Calculated properties

Bi2PCl2I, sheet by GGA-PBEsol -> ionization potential 5.1 eV
In2BiF [P4/nmm, tetragonal] by GGA-PBEsol -> density of states within about 0.2 eV of the Fermi level 0.257 states/eV per atom
Pb2TaSnO6 [P4/mmm], on the lattice of Ca2TaSnO6 by GGA-PBEsol -> density of states within about 0.2 eV of the Fermi level 0.399 states/eV per atom
La2CoAlO6 [P4/mmm] by PET-OMat-S (machine-learned potential) -> elastic constant C44 113.8 GPa, Poisson's ratio (Hill average) 0.237, longitudinal speed of sound in a polycrystal 6.903 km/s, transverse speed of sound in a polycrystal 4.053 km/s, elastic Debye temperature 599.7 K
ordered Sc0.75Ga0.25N [P4/mmm, tetragonal] by GGA-PBEsol (remark: without LO-TO splitting) -> highest zone-center phonon 679 cm-1
InGa2AlO6 [Cm, monoclinic] by GGA-PBE -> volume 11 Å³/atom
cubic tripotassium bismuthide by HSE06@PBE -> theoretical smallest direct gap 0.789 eV
Ru5Ir [P-6m2, hexagonal] by DFT-LDA -> theoretical band gap 0.0 eV
NbWSi4 [C2/m, monoclinic], biaxially strained by -1% in the (001) plane by GGA-PBEsol -> theoretical band gap 0.0 eV
full-Heusler CrCo2Al by GGA-PBEsol -> mean Fermi velocity 1.201 10⁵ m/s, spin polarisation near the Fermi level 99.02 %, largest spin moment on one atom 1.401 μB
fcc nickel by PW91 -> magnetic moment 0.6 μB/atom [experimental value: saturation moment per atom = 0.6 μB (bulk)]
ZrTa3C4 [Pmm2, orthorhombic] by PET-OMat-S (machine-learned potential) -> shear modulus (Hill average) 84.29 GPa, Young's modulus (Hill average) 227.1 GPa
KBr (potassium bromide) [Pm-3m, cubic] by GGA-PBEsol (remark: without LO-TO splitting) -> highest zone-center phonon 90 cm-1 [experimental value: KBr (Fm-3m): highest zone-centre phonon = 115 cm⁻¹ (film, far-infrared transmission)]
A15 Nb3Ga [Pm-3n], +3% uniaxial strain along [001] by PET-OMAD-S (machine-learned potential) -> volume 17 Å³/atom [experimental value: unstrained Nb3Ga (Pm-3n): volume = 17.21 Å³/atom (diffraction)]
ordered HgS0.5Se0.5 [P3m1, trigonal] by GGA-PBE -> formation energy -0.2 eV/atom
YSc4InN6 [Cm, monoclinic] by GGA-PBE (remark: doubtful: it includes the strain energy of another functional's geometry) -> formation energy -1.7 eV/atom
CaCl2 (calcium dichloride) [Fm-3m, cubic], at the lattice parameters of SrCl2 by GGA-PBE -> mean distance to the nearest neighbour 3.051 Å, mean distance from the Ca site to its 8 nearest neighbours 3.051 Å
YCr2Ni3 [P6/mmm, hexagonal] by GGA-PBE -> formation energy -0.1 eV/atom
YMn2Sb2 [P-3m1, trigonal], external pressure of 6 GPa by GGA-PBE -> volume 22 Å³/atom
ordered Si0.5Ge2.5N4 [Pm, monoclinic] by r²SCAN -> theoretical band gap 3.0 eV
HfGeO4 (hafnium germanate) [P-4m2, tetragonal] by GGA-PBE -> lattice constant a 3.454 Å, lattice constant c 5.458 Å, density 8.038 g/cm³, mean distance to the nearest neighbour 1.954 Å
FeSi-type OsSi [P213] by r²SCAN -> volume 14 Å³/atom [experimental value: volume = 13.22 Å³/atom (diffraction)]
LiLaNb2O7 [I-4m2, tetragonal] by r²SCAN -> lattice constant a 3.870 Å, lattice constant c 19.66 Å, density 5.004 g/cm³, mean distance to the nearest neighbour 2.011 Å
Ca4Bi2O [I4/mmm, tetragonal] by GGA-PBEsol -> volume 26 Å³/atom
ordered Mg0.5Zn0.5Au3 [P4/mmm, tetragonal] by r²SCAN -> density 15.55 g/cm³, mean distance to the nearest neighbour 2.866 Å, lattice constant a 4.112 Å, lattice constant c 8.031 Å, mean distance from the Au site to its 12 nearest neighbours 2.885 Å
Th2SbO2I [P4mm, tetragonal], at the lattice parameters of Th2AsO2I by GGA-PBEsol -> density of states within about 0.2 eV of the Fermi level 0.094 states/eV per atom, shear modulus (Hill average) 56.32 GPa, Young's modulus (Hill average) 137.5 GPa, elastic constant C11 173.1 GPa, elastic constant C12 71.66 GPa, elastic constant C13 58.72 GPa
WCrO4 [Cmmm, orthorhombic], uniaxial strain ∥ [001]: +1.5% by RPBE -> magnetic moment 0.0 μB/atom
Zn2PI [P3m1, trigonal] by PBE+D3(BJ) -> electron effective mass 0.18 m_e
Zn4Te3S [Cm] by PET-OMat-S+D3(BJ) (machine-learned potential) -> formation energy -0.5 eV/atom
YLaSi2O7 [C2, monoclinic] by PBE0@PBE -> theoretical band gap 7.5 eV
SnGeTi2O8 [Pmmm, orthorhombic], uniaxial strain ∥ [001]: +1.6% by HSE (remark: doubtful: it includes the strain energy of another functional's geometry) -> energy relative to the unstrained cell 4.912 meV/atom
ScInO3 [R3c, rhombohedral], +2.4% equibiaxial strain in (0001), other strain components zero by mBJ -> theoretical band gap 4.4 eV